DFT results

HSE06 gives the (001) face of Sc₂BiO (P4/nmm) (8.3-Å-thick slab) a computed band gap of 0.0 eV.

HISS+SOC predicts that the (100) face of Ni₂SnSb (Pmmn) (11.9-Å-thick slab) has a computed band gap of 0.0 eV.

HSE06 predicts that the (100) face of Ca₂Au₂Cu (Immm) (8.4-Å-thick slab) has a computed band gap of 0.0 eV.

LDA predicts that the (010) face of Hg₅Se₃Te₂ (Imm2) (11.1-Å-thick slab) has a computed band gap of 0.3 eV.

HISS predicts that Na2LiCoH6 (P-3m1) has a computed band gap of 4.9 eV.

HSE06 gives Zr₃Fe (Cmcm) a computed band gap of 0.0 eV.

r2SCAN+SOC predicts that Si₄CGe₃ (I4̄2m) has a computed band gap of 0.4 eV.

HSE06 gives the (100) face of Na₂CdSnS₄ (I4̄) (6.4-Å-thick slab) a computed band gap of 3.2 eV.

HSE06+D3(BJ) predicts that Al2SnSi3O11 (P1) has a computed band gap of 4.2 eV.

HSE06 predicts that the (110) surface of Y2AuP2O (C2/m) (3.8 Å film) has a computed band gap of 1.5 eV.

r2SCAN+rVV10 predicts that VOCl (Pmmn) has a computed band gap of 0.2 eV. Measurements on VOCl (Pmmn) find an optical gap of 2.1 eV (roughly, at an unstated temperature, by optical absorption, on thin flakes).

HSE06 predicts that the (100) face of BaPd₂Ag₄ (I4/mmm) (7.0-Å-thick slab) has a computed band gap of 0.0 eV.

r²SCAN predicts that the (110) face of CrB-type YGe (15.8-Å-thick slab) has a computed band gap of 0.0 eV. Experiment gives bulk YGe (Cmcm) a band gap of 0 eV (metallic, no gap).

HSE06 predicts that the (100) face of Au₈Ag₃ (C2/m) (4.4-Å-thick slab) has a computed band gap of 0.0 eV.

HSE12s gives Mn₂Fe₅ (P1̄) a computed band gap of 0.0 eV.

r2SCAN50 gives Bi₃GaS₃Se₃ (Pm) a computed band gap of 3.3 eV.